| Crystal | Symmetry | System | Method | Remark | Result | expt. |
|---|---|---|---|---|---|---|
| Cu5NiSn3Sb3 | R3 | - | TPSS | - | calculated band gap 0.0 eV | - |
| HfPtZn | Cmcm | - | vdW-DF2 | - | calculated band gap 0.0 eV | - |
| PdAuNiIn | Pmmm | - | PET-OMat-S (machine-learned potential) | without LO-TO splitting | highest zone-center phonon 190 cm⁻¹ | - |
| NiPdAg2O4 | P2/m | (001) plane strained biaxially by +2%, remaining dimensions unchanged | r2SCAN | without LO-TO splitting | highest zone-center phonon 608 cm⁻¹ | - |
| ScTa3Ag4 | I4mm | - | r²SCAN+SOC | - | volume 18 Å³ per atom | - |
| Rh2O3(II)-type Ga2O3 | - | (100)-plane biaxial strain: +2% | r2SCAN | without LO-TO splitting | highest zone-center phonon 707 cm⁻¹ | unstrained Ga2O3 (monoclinic beta, C2/m): highest zone-centre phonon 766.7 cm⁻¹ (single crystal, 300 K, Raman scattering) |
| RbNaPH | P3m1 | - | PBEsol | - | elastic constant C13 6.08 GPa; elastic constant C33 23.70 GPa; elastic constant C44 7.07 GPa; Poisson's ratio (Hill average) 0.252; longitudinal speed of sound in a polycrystal 3.583 km/s; transverse speed of sound in a polycrystal 2.063 km/s | - |
| B3N2As | P3m1 | at 8 GPa | r2SCAN | - | resistivity from phonons at 300 K (in the basal plane) 18.68 μΩ cm; resistivity from phonons at 300 K (along c) 33.26 μΩ cm; electron-phonon coupling constant λ 0.306; electrons' mean free path at 300 K 14.89 nm | - |
| PoCl | C2/m | +0.75% biaxial strain in the (001) plane | r²SCAN+D3(BJ) | without LO-TO splitting | highest zone-center phonon 254 cm⁻¹ | - |
| In2NP | Pmn21 | - | PBEsol | - | lowest optical phonon at the zone centre (negative if imaginary) 44.69 cm⁻¹ | - |
| Mg3ZnGe4O12 | C2 | - | r2SCAN | - | hole mass (harmonic mean over directions) 1.981 m_e; highest zone-centre vibration of the computed cell 853.3 cm⁻¹; energy of mixing from MgGeO3 and ZnGeO3 in the C2/c structure 0.988 meV/atom | - |
| Ti2In2N | R-3m | - | MACE-MPA-0 (machine-learned potential) | - | elastic constant C44 38.59 GPa; Poisson's ratio (Hill average) 0.298; longitudinal speed of sound in a polycrystal 5.370 km/s; transverse speed of sound in a polycrystal 2.880 km/s; elastic Debye temperature 375.4 K | - |
| Al7NP3As3 | R3m | - | PET-OMat-S+D3(BJ) (machine-learned potential) | - | shear modulus (Hill average) 36.11 GPa; Young's modulus (Hill average) 94.87 GPa; elastic constant C11 128.9 GPa; elastic constant C12 70.48 GPa; elastic constant C13 46.32 GPa; elastic constant C33 182.8 GPa | - |
| RbKCdO2 | I4mm | - | AK13 | - | mean electronic relative permittivity 2.760; long-wavelength refractive index (mean over directions) 1.661 | - |
| CaSn2N2 | R-3m | - | SevenNet-l3i5+D3(BJ) (machine-learned potential) | doubtful: it relaxed to a cell whose proportions differ from the given one's by over 8% | lowest optical phonon at the zone centre (negative if imaginary) 61.68 cm⁻¹ | - |
| Mo2RhC | P63/mmc | - | MACE-MPA-0 (machine-learned potential) | - | formation energy -0.1 eV per atom | - |
| YPt2Zn | I4/mmm | - | BEEF-vdW | - | volume 18 Å³ per atom | - |
| MgHg2Te3 | I-4m2 | - | r²SCAN+D3(BJ) | - | formation energy -0.4 eV per atom | - |
| Hf2AuCu | P4/mmm | - | PBEsol | - | resistivity times mean free path, ρλ (mean over directions) 9.855 10⁻¹⁶ Ω m²; resistivity times mean free path, ρλ (in the basal plane) 9.925 10⁻¹⁶ Ω m²; resistivity times mean free path, ρλ (along c) 9.717 10⁻¹⁶ Ω m²; Poisson's ratio (Hill average) 0.426 | - |
| ThO2 | Fm-3m | at a pressure of 6 GPa | HSE06 | - | calculated smallest direct gap 6.294 eV | ThO2 (Fm-3m) at ambient pressure: band gap 5.75 eV |
| Ba2PtAu | Amm2 | at 1.5 GPa | PBEsol | - | density of states within about 0.2 eV of the Fermi level 0.545 states/eV per atom; mean Fermi velocity 5.234 10⁵ m/s | - |
| ScGa2AlN4 | Pmm2 | - | PBEsol | - | lowest optical phonon at the zone centre (negative if imaginary) 137.0 cm⁻¹; mean electronic relative permittivity 6.022; long-wavelength refractive index (mean over directions) 2.454 | - |
| chalcopyrite AgInS2 | I-42d | shear strain of +3% between the [100] and [001] directions | B3LYP | - | calculated band gap 1.7 eV | unstrained AgInS2 (chalcopyrite, I-42d): band gap 1.9 eV (298 K, low-temperature form) |
| TiTaWCu | F-43m | - | PBEsol | - | lowest optical phonon at the zone centre (negative if imaginary) 166.5 cm⁻¹; electron-phonon coupling constant λ 0.506; electrons' mean free path at 300 K 3.576 nm | - |
| Sr5CaAg4Hg2 | C2/m | - | PBEsol | without LO-TO splitting | highest zone-center phonon 155 cm⁻¹ | - |
| Ta2NbCN2 | Pm | - | AM05 | - | density of states within about 0.2 eV of the Fermi level 0.223 states/eV per atom | - |
| TiCoPtGa | I-4m2 | - | r2SCAN | - | lowest optical phonon at the zone centre (negative if imaginary) 130.5 cm⁻¹ | - |
| Ti2MoAl | P4/mmm | - | PBEsol | - | bulk modulus 146 GPa | - |
| IrPdCuGa | F-43m | at a pressure of 10 GPa | optPBE-vdW | without LO-TO splitting | highest zone-center phonon 222 cm⁻¹ | - |
| Au2Bi2O2SSe | P4mm | - | BEEF-vdW | doubtful: the gap is so narrow that the bands may be inverted | electron effective mass 0.21 electron masses | - |
| Cs2O | P-3m1 | - | LDA | - | calculated smallest direct gap 1.495 eV | Cs2O (R-3m): smallest direct gap 2.2 eV (powder, 4.2 K, optical absorption) |
| TiTaCu2 | P2/m | - | HSE06 | - | formation energy 0.3 eV per atom | - |